Computed values

[GGA-PBE] GaAl4P5 (I-4m2), -0.5% biaxial strain in the (001) plane: E(ε) − E(0) = 0.446 meV atom⁻¹, mean in-plane stress (negative in compression) = -0.653 GPa
[GFN1-xTB (tight binding)] α-Si3N4, -0.8% biaxial strain in the (10-10) plane: calculated E_g (direct) = 4.780 eV; vs experiment: unstrained Si3N4 (P31c): optical gap 5.6 eV (powder, diffuse reflectance edge)
[r²SCAN] WO3 (Pm-3m), -2% uniaxial strain along [110] (remark: doubtful): CBM effective mass = 0.26 m₀; vs experiment: unstrained WO3 (P21/c): electron mass 0.9 m_e (298 K, approximate value)
[PBE0] SnGe2C3 (Imm2, orthorhombic): calculated E_g (direct) = 3.133 eV
[PET-OMAD-S (machine-learned potential)] Ga3NPAs (Imm2, orthorhombic): Voigt–Reuss–Hill shear modulus = 47.80 GPa, E_Hill = 122.6 GPa, VRH Poisson's ratio = 0.283, empirically predicted hardness H_V = 7.217 GPa, polycrystalline longitudinal sound velocity = 5.516 km s⁻¹, v_t (polycrystal) = 3.035 km s⁻¹
[PET-OMat-S (machine-learned potential)] Cu2WS4, 2D sheet, +4% uniaxial strain in its plane, at right angles to a shortest lattice vector, other dimensions held (remark: without LO-TO splitting): highest Γ-point phonon frequency = 441 cm⁻¹
[GGA-PBEsol] MgZnO2 (C2/m), -2.4% uniaxial strain along [100] (remark: doubtful): hole conductivity effective mass (directional harmonic mean) = 0.929 m₀
[GGA-PBEsol] B2 NiMn (Pm-3m): volume per atom = 12 Å³ per atom; vs experiment: volume 13.23 Å³/atom (diffraction)